Computed values

GGA-PBEsol run on Ir3LaZn2 (space group P6/mmm, hexagonal) finished: N(E) within ~0.2 eV of EF = 0.830 states/eV per atom, shear modulus (VRH average) = 76.23 GPa, Hill Young's modulus EH = 200.9 GPa, elastic stiffness c11 = 282.0 GPa, elastic stiffness c12 = 148.0 GPa, elastic stiffness c13 = 117.6 GPa
HSE06+D3(BJ) run on CSe2Ta2 (space group C2/m, monoclinic) finished: volume per atom = 16 Å^3/atom
OFR2 run on MgCuP (space group P63mc) finished: volume per atom = 15 Å^3/atom
HSE06 hybrid DFT run on Al2AuNb (space group P4/mmm, tetragonal), at the lattice parameters of NbRhAl2 finished: N(E) within ~0.2 eV of EF = 0.281 states/eV per atom, average vF = 6.620 10⁵ m/s
rVV10 run on TeZr (space group P4/nmm, tetragonal), biaxially strained by +1.2% in the (001) plane finished: volume per atom = 27 Å^3/atom [experimental value: unstrained TeZr (P-6m2): volume = 23.68 Å³/atom (diffraction)]
r2SCAN meta-GGA run on Ge2Nb (space group I4/mmm, tetragonal) finished: volume per atom = 16 Å^3/atom
PET-OMat-S (machine-learned potential) run on RuCuAl2 (space group R3m) finished: elastic stiffness c44 = 58.51 GPa, Hill-averaged Poisson ratio = 0.299, polycrystalline longitudinal sound velocity = 5.755 km/s, polycrystalline shear wave velocity = 3.080 km/s, θD^el = 423.9 K
BLYP run on Br3In2Na (space group Immm, orthorhombic) finished: effective mass of electrons = 0.49 mₑ
Stillinger-Weber (force field) run on Cd2HgSeTe2 (space group Cm, monoclinic) finished: shear modulus (VRH average) = 20.36 GPa, Hill Young's modulus EH = 53.19 GPa, Hill-averaged Poisson ratio = 0.306, polycrystalline longitudinal sound velocity = 3.316 km/s, polycrystalline shear wave velocity = 1.753 km/s, θD^el = 184.3 K
GGA-PBEsol run on NaNbO2 (space group P63/mmc) finished: direction-averaged lattice contribution to the thermal conductivity at 300 K = 29.59 W/m·K, lattice thermal conductivity κ⊥ (normal to c) at 300 K = 40.49 W/m·K, κL along the c axis at 300 K = 7.786 W/m·K, directionally averaged lattice thermal conductivity at 300 K without isotope scattering = 29.60 W/m·K
r2SCAN meta-GGA run on stannite CdCu2S4Sn finished: volume per atom = 21 Å^3/atom
GGA-PBEsol run on OSc2Si2Sr2 (space group I4/mmm, tetragonal) finished: elastic stiffness c44 = 37.09 GPa, Hill-averaged Poisson ratio = 0.200, polycrystalline longitudinal sound velocity = 5.855 km/s, polycrystalline shear wave velocity = 3.586 km/s, θD^el = 421.9 K
AM05 run on Cu2CdSnSeSTe2 (space group Cm) finished: N(E) within ~0.2 eV of EF = 0.073 states/eV per atom
GGA-PBEsol run on LaY3 (space group P-6m2, hexagonal) (remark: without LO-TO splitting) finished: top zone-centre optical mode = 133 cm-1
r2SCAN meta-GGA run on Al2Ni3Si (space group P4/mmm, tetragonal) (remark: without LO-TO splitting) finished: top zone-centre optical mode = 363 cm-1
HISS run on As2CuGa3Te2 (space group P-4m2, tetragonal), biaxially strained by -0.5% in the (110) plane finished: calculated bandgap = 1.3 eV
MACE-MPA-0 (machine-learned potential) run on LiLa2CuO2Te2 (space group P-4m2) finished: elastic stiffness c44 = 28.26 GPa, Hill-averaged Poisson ratio = 0.291, polycrystalline longitudinal sound velocity = 4.121 km/s, polycrystalline shear wave velocity = 2.238 km/s, θD^el = 269.9 K
r2SCAN meta-GGA run on CdSeSn (space group P3m1, trigonal) finished: N(E) within ~0.2 eV of EF = 0.319 states/eV per atom, average vF = 7.615 10⁵ m/s
MACE-MPA-0 (machine-learned potential) run on H2I4KRb (space group I222, orthorhombic) finished: volume per atom = 38 Å^3/atom
r2SCAN meta-GGA run on NiCu2 (space group P-3m1), +1.5% uniaxial strain along [11-20] finished: volume per atom = 11 Å^3/atom
GGA-PBEsol run on As4CdIn2Pb (space group I-42m, tetragonal) (remark: without LO-TO splitting) finished: top zone-centre optical mode = 215 cm-1
GGA-PBEsol run on TiFe3Al2 (space group P4/mmm) finished: a-axis length = 2.884 Å, c-axis length = 8.544 Å, theoretical density = 6.296 g/cc, mean nearest-neighbour distance = 2.481 Å
optB88-vdW run on Ge5SiSn4 (space group Imm2, orthorhombic) finished: E_form = 0.1 eV atom⁻¹
DFT-LDA run on TaV5 (space group Cmmm, orthorhombic), at the lattice parameters of TaW5 finished: N(E) within ~0.2 eV of EF = 2.006 states/eV per atom
HSE06 hybrid DFT run on GaN4ScY2 (space group R3m, rhombohedral), at the lattice parameters of Y2ScInN4 finished: calculated bandgap = 1.7 eV
HSE06 hybrid DFT run on Se4W2Zn (space group Fd-3m, cubic) finished: shear modulus (VRH average) = 24.85 GPa, Hill Young's modulus EH = 68.85 GPa, elastic stiffness c11 = 136.1 GPa, elastic stiffness c12 = 82.13 GPa, elastic stiffness c44 = 23.51 GPa, Hill-averaged Poisson ratio = 0.385
r2SCAN meta-GGA run on Hg6MgSe5Te2 (space group R3m, rhombohedral) finished: volume per atom = 31 Å^3/atom
r2SCAN+SOC run on AuGaMgSr (space group R3m, rhombohedral) (remark: doubtful) finished: average vF = 5.101 10⁵ m/s
HSE06 hybrid DFT run on HfPt5 (space group Cmmm, orthorhombic) finished: E_form = -0.9 eV atom⁻¹
Hartree-Fock run on Ag2FeS4Si (space group Fmm2, orthorhombic) finished: magnetic moment = 0.0 Bohr magnetons per atom
HSEsol run on HgPb3Se3Te (space group R3m, rhombohedral) finished: calculated bandgap = 0.6 eV
r2SCAN meta-GGA run on GeSiSn (space group C2/m, monoclinic), (100) plane strained biaxially by -2.4%, remaining dimensions unchanged finished: strain energy per atom = 15.94 meV atom⁻¹, average in-plane normal stress (+ tensile, − compressive) = -4.394 GPa